At the MACE-MPA-0 (machine-learned potential) level, WTeO6 (space group P4/mmm, #123) shows a bulk modulus of 167 GPa.
At the HSE06 level, ordered AlTe0.5Se0.5 (space group R3m, #160) (sheared by +2.25% between the [11-20] and [0001] axes) shows a theoretical minimum direct energy gap of 2.031 eV.
At the PBEsol level, FeMo2 (space group P-3m1, #164) (P-3m1 ordering, 67% unlike pairs) shows a ΔEf of 0.1 eV per atom.
At the TPSS level, ordered ZnS0.5Se0.25Te0.25 (space group Pmm2, #25) (under biaxial strain of -1% in the (010) plane) (remark: doubtful) shows a directionally averaged hole effective mass (harmonic mean) of 0.307 mₑ.
At the PBEsol level, Fe3CoPtNi (space group P4mm) shows a ΔEf of 0.0 eV per atom.
At the r²SCAN level, Ga3AsSb2 (space group P3m1, #156) (constrained to the In3AsSb2 lattice) (remark: doubtful) shows an average DOS within approximately ±0.2 eV of the Fermi level of 0.046 states/eV per atom.
According to PBE, ordered GeS0.5Se0.5 (space group R-3m, #166) has an a-axis length of 3.925 Å, a c-axis lattice parameter of 19.21 Å, a theoretical density of 4.980 g cm⁻³ and a mean nearest-neighbor separation of 2.756 Å.
According to PBEsol, InCuO (space group P4322, #95) (under 3 GPa pressure) has a cell volume per atom of 17 Å³ per atom.
According to PBEsol, CsCdAs3O6 (space group R3, #146) has a cell volume per atom of 20 Å³ per atom.
According to PBE, Co2Pt2PbGe (space group P-6m2) (remark: doubtful: it includes the strain energy of another functional's geometry) has a ΔEf of 0.2 eV per atom.
At the SevenNet-0 (machine-learned potential) level, CdTi2SnO6 (space group R3, #146) (sheared by +3.6% between the [0001] and [11-20] axes) shows an elastic strain energy of 1.123 meV/atom and a shear stress τ of 0.758 GPa.
At the PBEsol level, SrFeCO2 (space group P4/mmm) (+2.4% biaxial strain in the (100) plane) shows an average DOS within approximately ±0.2 eV of the Fermi level of 0.410 states/eV per atom, a spin polarization P close to the Fermi level of -11.04 %, a largest local magnetic moment (spin contribution) of 2.152 μB and an avg. in-plane stress (+ = tension) of 5.673 GPa.
At the HSE06@PBE level, Li2PdH4 (space group I4/mmm) shows a theoretical Eg of 2.1 eV.
According to r²SCAN, PdAu6Cu2Sn3 (space group P-3m1, #164) (under 6 GPa pressure) has an average DOS within approximately ±0.4 eV of the Fermi level of 0.257 states/eV per atom.
According to rigid-ion Morse (force field), ordered Ge0.5Si0.5O2 (space group Pmn21, #31) (under biaxial strain of +2.4% in the (001) plane) has an elastic strain energy of 17.08 meV/atom and an avg. in-plane stress (+ = tension) of 12.53 GPa.
According to PBE, VCoSi (space group F-43m, #216) (+2% axial strain in the [001] direction) (remark: without LO-TO splitting) has a top zone-centre optical mode of 358 cm-1.
According to Tersoff (force field), ordered Ge0.25Si0.75 (space group P-6m2, #187) (under biaxial strain of -0.75% in the (11-20) plane) has a lowest Γ-point phonon frequency excluding acoustic modes (imaginary reported as negative) of 85.31 cm-1.
At the r2SCAN+rVV10 level, a sheet of vanadium(III) oxide bromide shows an IP of 5.6 eV.
According to SevenNet-l3i5 (machine-learned potential), Mg7La (space group P4/mmm, #123) (under biaxial strain of -1% in the (001) plane) has a lowest Γ-point phonon frequency excluding acoustic modes (imaginary reported as negative) of 83.75 cm-1.
According to GW (G₀W₀@PBE), hexagonal boron nitride (under 1.5 GPa pressure) has a theoretical Eg of 4.8 eV. Experiment gives BN (hexagonal, P63/mmc) at ambient pressure a band gap of 6.4 eV (approximate).
At the PBE level, indium zinc sulfide (space group Fd-3m, #227) (-1.6% axial strain in the [111] direction) shows a theoretical minimum direct energy gap of 1.665 eV. In experiments on unstrained ZnIn2S4 (hexagonal, P63mc), the band gap is 2.4 eV (powder, UV-vis diffuse reflectance).
According to LDA, ordered Ti0.5Zr0.5SSe (space group P3m1, #156) (remark: doubtful: it includes the strain energy of another functional's geometry) has a ΔEf of -1.4 eV per atom.
According to PBE, barium aluminum niobate (space group P4/mmm, #123) has a theoretical density of 6.149 g cm⁻³, a mean nearest-neighbor separation of 2.152 Å, an a-axis length of 4.043 Å, a c-axis lattice parameter of 8.103 Å and a ⟨dNN⟩ (Ba site, 12-fold coordination) of 2.866 Å.
According to PET-OMAD-S (machine-learned potential), Ta2C (space group Fd-3m) has a cell volume per atom of 14 Å³ per atom. In the lab, Ta2C (P-3m1) shows a volume of 13.77 Å³/atom (293 K, diffraction).